DFT results

LaY3O4Br2I2 in I4mm by r²SCAN+D3(BJ)-ATM => atomic volume 22.7 Å³/atom
tetragonal Al2Ga2InAs5 in I-4m2, tetragonal, -1.5% uniaxial deformation along [110] by DFT-HSE06 => atomic volume 23.9 Å³/atom
PbMg2CdZn2Se6 in Cm by DFT-HSE06 => atomic volume 26.6 Å³/atom
trigonal Bi2SrS6 in P-31m, trigonal, -1% uniaxial deformation along [1-100] by DFT-PBEsol => atomic volume 27.2 Å³/atom
VZnGa2 in P4/mmm by AM05 => atomic volume 13.9 Å³/atom
rhombohedral Ge2Te3 in R-3m, rhombohedral by r²SCAN+rVV10 => atomic volume 27.3 Å³/atom
FeNaCs2Cl6 double perovskite in Fm-3m, cubic by DFT-HSE06 => atomic volume 28.5 Å³/atom [lab value: volume 27.64 Å³/atom (300 K, diffraction)]
orthorhombic InLuLaF7 in Amm2, orthorhombic by DFT-r2SCAN => atomic volume 18.3 Å³/atom